Calculated properties

Compound & Space group & System & observed & Theory & Result \\
\hline
Nb$_2$TaB$_2$ & P4/mbm & - & - & DFT-PBE & calculated band gap 0.00 eV \\
MnSi$_2$P$_4$ & Cm & - & - & DFT-PBE & formation energy -0.23 eV/atom \\
cesium tetrafluorobromate & I4/mcm & - & - & DFT-PBE & volume 24.0 Å³/atom \\
cubic perovskite lead metagermanate & - & - & - & DFT-r2SCAN & shear modulus 120 GPa; Young's modulus 298 GPa \\
9R-barium manganite & - & - & - & DFT-r2SCAN & formation energy -2.62 eV/atom \\
ScCu$_5$S$_4$ & P2/m & - & - & the RPA on the volume (on PBEsol's orbitals) & volume by the RPA 16.04 Å³ per atom \\
MoHfP & P$\bar{6}$2m & NSP calculation & - & DFT-r2SCAN & formation energy -1.03 eV/atom \\
trigonal Bi$_2$Ge$_2$Te$_5$ & - & - & - & r2SCAN+rVV10 & volume 31.1 Å³/atom \\
diniobium nitride & P$\bar{3}$m1 & - & - & r2SCAN+rVV10 & volume 13.6 Å³/atom \\
Al$_2$SiO$_5$ & P2$_1$ & - & Al2SiO5 (Pnma): band gap 9.1 eV (single crystal, XPS valence edge plus core-level electron energy loss onset) & DD-r2SCANH & calculated band gap 10.20 eV \\
barium disilicide & P6$_3$/mmc & - & BaSi2 (orthorhombic BaSi2 type, Pnma): density 3.54 g/cm³ & DFT-r2SCAN & density 4.24 g/cm³; energy above competing phases 29 meV/atom; cohesive energy 4.22 eV/atom; states at Fermi level 0.26 per eV per atom \\
CoZnK$_2$F$_6$ & P4/mmm & - & - & r2SCAN+U & volume 13.3 Å³/atom \\